{"compound": "Ba2ZrPdO6", "space_group": "Fm-3m", "method": "OFR2", "remark": "doubtful", "conduction-band effective mass [mₑ]": 0.37}
{"compound": "Ag1 Bi2 P1 Se2", "space_group": "I4̄m2", "method": "PBEsol", "mean atomic volume [Å³ per atom]": 31}
{"compound": "silver silicide (Ag₄Si₃)", "space_group": "I4mm", "method": "MACE-MPA-0 (machine-learned potential)", "heat of formation [eV per atom]": 0.3}
{"compound": "sodium aluminum sulfide (NaAlS₂)", "space_group": "I4̄2d", "method": "HSE06", "computed smallest direct gap [eV]": 4.809}
{"compound": "C1 Cl1 F3", "space_group": "Cmc2₁", "method": "r2SCAN+D3(BJ)", "heat of formation [eV per atom]": -1.5}
{"compound": "MnPtPd₂ intermetallic", "space_group": "P4/mmm", "method": "HSE06", "electronic DOS in a window of about ±0.2 eV centered on the Fermi energy [states/eV per atom]": 0.454, "spin polarisation in the vicinity of the Fermi level [%]": -40.82, "largest local magnetic moment (spin contribution) [μ_B]": 4.337}
{"compound": "Br1 Cr1 S1", "space_group": "Pmmn", "method": "LDA", "magnetic moment per atom [μ_B/atom]": 1.0, "lab value": "saturation moment per atom = 0.9167 μB (orthorhombic layered van der Waals, single crystal, in a saturating field, magnetization)"}
{"compound": "ScAl2GaN4", "space_group": "Cmmm", "method": "r²SCAN", "heat of formation [eV per atom]": -1.2}
{"compound": "ordered V₂NbMo₀.₅W₀.₅Se₈", "space_group": "Amm2", "method": "BEEF-vdW", "largest local magnetic moment (spin contribution) [μ_B]": 1.055}
{"compound": "ordered Mg₀.₈₇₅Cd₀.₁₂₅", "space_group": "P6̄m2", "method": "HSE06", "computed electronic band gap [eV]": 0.0}
{"compound": "ordered Ta₀.₂₅Nb₀.₇₅CoP", "space_group": "Pm", "system": "sheared by +6.75% between the [100] and [001] axes", "method": "PBEsol", "remark": "doubtful: the average over energy may be far from the value at the Fermi level itself, and can even change the other way", "electronic DOS in a window of about ±0.4 eV centered on the Fermi energy [states/eV per atom]": 0.694}
{"compound": "pyrite-type MgSe2", "space_group": "Pa-3", "method": "rSCAN", "computed electronic band gap [eV]": 2.1}
{"compound": "beta-Li3TaO4", "space_group": "C2/c", "system": "-1% uniaxial strain along [001]", "method": "PBEsol", "computed smallest direct gap [eV]": 4.579, "lab value": "unstrained Li3TaO4 (C2/c): smallest direct gap = 4.85 eV (diffuse reflectance)"}
{"compound": "Ti₃Mo₅ intermetallic", "space_group": "Pbam", "method": "optB88-vdW", "electronic DOS in a window of about ±0.4 eV centered on the Fermi energy [states/eV per atom]": 0.938}
{"compound": "ordered LaAs₀.₅Sb₀.₃₇₅P₀.₁₂₅", "space_group": "I4/mmm", "system": "uniaxially strained by +1.5% along [001]", "method": "r²SCAN", "ΔE vs. the undeformed cell [meV/atom]": 2.915, "uniaxial tensile stress (negative in compression) [GPa]": 1.915}
{"compound": "Bi2 Ge2 Se7", "space_group": "C2/m", "method": "HSE06", "computed smallest direct gap [eV]": 0.663}
{"compound": "CaSrP2Te3Se3", "space_group": "P1", "method": "r2SCAN+D3(BJ)", "heat of formation [eV per atom]": -0.9}
{"compound": "manganese cobalt titanium silicide (MnCoTiSi₂)", "space_group": "I4̄m2", "method": "LDA", "mean atomic volume [Å³ per atom]": 13}
{"compound": "bixbyite In₂O₃", "space_group": "Ia3̄", "method": "MACE-MPA-0 (machine-learned potential)", "mean atomic volume [Å³ per atom]": 14, "lab value": "volume = 12.94 Å³/atom (diffraction)"}
{"compound": "Ni2In", "space_group": "Pnma", "method": "r²SCAN", "heat of formation [eV per atom]": -0.1}
{"compound": "iridium boride (IrB)", "space_group": "Cmcm", "system": "+3% (010) biaxial strain", "method": "HSEsol", "mean atomic volume [Å³ per atom]": 11}
{"compound": "MgZrS2", "space_group": "P63/mmc", "method": "PBEsol", "mean atomic volume [Å³ per atom]": 17}
{"compound": "B1 N4 P1 Si1", "space_group": "R3", "method": "RPA@r2SCAN", "heat of formation [eV per atom]": -0.8}
{"compound": "Ag1 As3 C4", "space_group": "Ima2", "method": "r2SCAN+rVV10", "electronic DOS in a window of about ±0.4 eV centered on the Fermi energy [states/eV per atom]": 0.244}
{"compound": "ZrTaGa₄ intermetallic", "space_group": "P6/mmm", "method": "PBEsol", "remark": "doubtful: the cell is unstable against strain in DFT", "elastic modulus C11 [GPa]": 88.78, "elastic modulus C12 [GPa]": 193.3, "elastic modulus C13 [GPa]": 95.69, "elastic modulus C33 [GPa]": 215.8, "elastic modulus C44 [GPa]": 83.57}
{"compound": "InNi7O12", "space_group": "Im-3", "method": "N12", "magnetic moment per atom [μ_B/atom]": 0.0}
{"compound": "Al3 As2 B5 N6", "space_group": "Pmm2", "method": "rev-vdW-DF2", "lattice parameter along the a axis [angstrom]": 2.822, "lattice constant b [angstrom]": 6.214, "lattice parameter c [angstrom]": 11.80, "density [g/cm³]": 2.960, "mean nearest-neighbour distance [angstrom]": 1.612}
{"compound": "yttrium scandium gallium nitride (Y₃Sc₃Ga₂N₈)", "space_group": "R3m", "method": "LDA", "computed electronic band gap [eV]": 0.3}
{"compound": "As1 Ba1 F1 Hg1", "space_group": "P4/nmm", "system": "1.5 GPa", "method": "WC", "computed electronic band gap [eV]": 0.0}
{"compound": "niobium tin telluride (Nb₂Sn₃Te₁₀)", "space_group": "C2/m", "method": "r2SCAN+D3(BJ)", "mean atomic volume [Å³ per atom]": 31}
{"compound": "SnTiCl6", "space_group": "Fm-3m", "method": "rSCAN", "mean atomic volume [Å³ per atom]": 34}
{"compound": "ordered Ba₀.₅Sr₀.₅F", "space_group": "R3̄m", "method": "LDA", "Voigt–Reuss–Hill shear modulus [GPa]": 19.07, "Young's modulus (Voigt–Reuss–Hill average) [GPa]": 51.26, "elastic modulus C11 [GPa]": 85.89, "elastic modulus C12 [GPa]": 43.22, "elastic modulus C13 [GPa]": 37.28, "elastic modulus C33 [GPa]": 86.76}